{"formula": "Y2NiPdO6", "sg": "P21/c", "xc": "DFT-HSE06", "calculated electronic band gap [eV]": 2.91}
{"formula": "Ba3Ga2Sn2", "sg": "Immm, orthorhombic", "xc": "DFT-r2SCAN", "calculated electronic band gap [eV]": 0.00}
{"formula": "Ca3SnI8", "sg": "R-3m", "xc": "r2SCAN+rVV10", "calculated electronic band gap [eV]": 2.32}
{"formula": "Pd5Sn7", "sg": "I4mm, tetragonal", "xc": "DFT-r2SCAN", "calculated electronic band gap [eV]": 0.00}
{"formula": "Na2In2GeS6", "sg": "Cc, monoclinic", "xc": "DFT-HSE06", "calculated electronic band gap [eV]": 3.39, "experiment": "band gap = 3.17 eV (powder, 298 K, UV-vis diffuse reflectance)"}
{"formula": "RbGeAt3", "sg": "P21/m, monoclinic", "xc": "r2SCAN+rVV10", "calculated electronic band gap [eV]": 1.88}
{"formula": "Sc2PdPt2Zn", "sg": "Ibam, orthorhombic", "xc": "DFT-r2SCAN", "calculated electronic band gap [eV]": 0.00}
{"formula": "Rb2TiHF7", "sg": "P21/m, monoclinic", "xc": "DFT-r2SCAN", "calculated electronic band gap [eV]": 5.56}
{"formula": "MoFeSi", "sg": "Pnma, orthorhombic", "xc": "DFT-HSE06", "calculated electronic band gap [eV]": 0.00}
{"formula": "C15H17N3", "sg": "P-1", "xc": "DFT-HSE06", "calculated electronic band gap [eV]": 3.55}
{"formula": "Y2OSe2", "sg": "Pnma, orthorhombic", "xc": "DFT-HSE06", "calculated electronic band gap [eV]": 2.66}
{"formula": "Mg2CdAs2", "sg": "P3m1, trigonal", "xc": "DFT-HSE06", "calculated electronic band gap [eV]": 0.97}
{"formula": "Am3N2", "sg": "P-3m1", "xc": "DFT-HSE06", "calculated electronic band gap [eV]": 0.00}
{"formula": "FePtCu2", "sg": "I4/mmm, tetragonal", "xc": "DFT-r2SCAN", "calculated electronic band gap [eV]": 0.00}
{"formula": "SrMn5Cl12", "sg": "C2/m", "xc": "DFT-HSE06", "calculated electronic band gap [eV]": 4.73}
{"formula": "V8CrAl2", "sg": "C2/m", "xc": "DFT-r2SCAN", "calculated electronic band gap [eV]": 0.00}
{"formula": "Mg3RhPd2", "sg": "P-3m1, trigonal", "xc": "DFT-r2SCAN", "calculated electronic band gap [eV]": 0.00}
{"formula": "CaPdF5", "sg": "Immm, orthorhombic", "xc": "DFT-r2SCAN", "calculated electronic band gap [eV]": 0.47}
{"formula": "indium sulfide", "sg": "P61, hexagonal", "xc": "DFT-HSE06", "calculated electronic band gap [eV]": 2.71, "experiment": "In2S3 (I41/amd): band gap = 2.12 eV (powder, optical characterisation)"}
{"formula": "CaMg3O4", "sg": "Cmmm, orthorhombic", "xc": "DFT-HSE06", "calculated electronic band gap [eV]": 5.81}
{"formula": "Cs2Ba2PuO6", "sg": "C2/m, monoclinic", "xc": "DFT-HSE06", "calculated electronic band gap [eV]": 2.67}
{"formula": "E-phase TiNiSi", "xc": "DFT-HSE06", "calculated electronic band gap [eV]": 0.00}
{"formula": "La5Re2O12", "sg": "C2/m, monoclinic", "xc": "DFT-HSE06", "calculated electronic band gap [eV]": 1.13}
{"formula": "KH2ICl8", "sg": "P-1, triclinic", "xc": "DFT-HSE06", "calculated electronic band gap [eV]": 2.74}